First-principles data

NiGaO3 (No. 194), +1% biaxial strain in (11-20), no Poisson relaxation by DFT (PBEsol) (remark: without LO-TO splitting) → highest zone-center phonon frequency 702 cm⁻¹
Nb2PdSi2 (Immm), +1.5% uniaxial strain along [100], other dimensions held by DFT (PBEsol) (remark: without LO-TO splitting) → highest zone-center phonon frequency 479 cm⁻¹
LaFe2Ge2 (I4/mmm), -0.8% uniaxial strain along [100] by DFT (PBEsol) (remark: without LO-TO splitting) → highest zone-center phonon frequency 319 cm⁻¹
Zr2InN (No. 166) by DFT (r2SCAN) (remark: without LO-TO splitting) → highest zone-center phonon frequency 506 cm⁻¹
Mn3Co4Zn (R-3m) by DFT (r2SCAN) (remark: without LO-TO splitting) → highest zone-center phonon frequency 282 cm⁻¹
Ti6Al3CN2 (C2/m) by DFT (r2SCAN) (remark: without LO-TO splitting) → highest zone-center phonon frequency 683 cm⁻¹
ordered Ba0.5Sr0.5Pb2Te3 (No. 12), uniaxial strain ε = -3.6% along [010] by DFT (PBEsol) (remark: without LO-TO splitting) → highest zone-center phonon frequency 145 cm⁻¹
L12 TiAl3 by DFT (PBEsol) (remark: without LO-TO splitting) → highest zone-center phonon frequency 352 cm⁻¹
HfZr2Rh (No. 123) by HISS (remark: without LO-TO splitting) → highest zone-center phonon frequency 204 cm⁻¹
VMo3Cu4Al4 (No. 107), under an applied pressure of 8 GPa by DFT (r2SCAN) (remark: without LO-TO splitting) → highest zone-center phonon frequency 340 cm⁻¹
SrZn2F6 (No. 12) by DFT (PBEsol) (remark: without LO-TO splitting) → highest zone-center phonon frequency 457 cm⁻¹
CdLa3O (No. 221) by SG4 (remark: without LO-TO splitting) → highest zone-center phonon frequency 361 cm⁻¹
MgTiRuIr (No. 216) by DFT (r2SCAN) (remark: without LO-TO splitting) → highest zone-center phonon frequency 347 cm⁻¹
PtPdTe3S (No. 156) by rev-vdW-DF2 (remark: without LO-TO splitting) → highest zone-center phonon frequency 243 cm⁻¹
Cs2SiCl4Br2 (No. 139) by DFT (r2SCAN) (remark: without LO-TO splitting) → highest zone-center phonon frequency 403 cm⁻¹
HfTi2S2Se4 (P3m1), on the lattice of HfSn2S2Se4 by rVV10 (remark: without LO-TO splitting) → highest zone-center phonon frequency 278 cm⁻¹
ordered Ga0.5Al0.5BN2 (No. 8) by DFT (r2SCAN) (remark: without LO-TO splitting) → highest zone-center phonon frequency 963 cm⁻¹
In4AlGaN6 (No. 6) by DFT (r2SCAN) (remark: without LO-TO splitting) → highest zone-center phonon frequency 683 cm⁻¹
ZrWCoSi2 (No. 119), (110) plane strained biaxially by -3% by DFT (PBEsol) (remark: without LO-TO splitting) → highest zone-center phonon frequency 556 cm⁻¹
rhombohedral Al4C3 (R-3m), -1.2% uniaxial strain along [11-20] by DFT (PBEsol) (remark: without LO-TO splitting) → highest zone-center phonon frequency 856 cm⁻¹ [measured: Al4C3 (R-3m): highest zone-centre phonon 864 cm⁻¹ (the highest of six Raman-active modes, at room temperature, by Raman spectroscopy, on a powder)]
GdTeCl (No. 129) by hybrid DFT (HSE06) (remark: without LO-TO splitting) → highest zone-center phonon frequency 261 cm⁻¹
In2Ga2As3Sb (P3m1), +0.8% uniaxial strain along [1-100] by PET-OMAD-S (machine-learned potential) (remark: without LO-TO splitting) → highest zone-center phonon frequency 240 cm⁻¹
Rb2PdH6 (No. 225) by DFT (PBEsol) (remark: without LO-TO splitting) → highest zone-center phonon frequency 1949 cm⁻¹
ordered InP0.75As0.25 (No. 156), uniaxial strain ε = +0.8% along [0001] by hybrid DFT (HSE06) (remark: without LO-TO splitting) → highest zone-center phonon frequency 334 cm⁻¹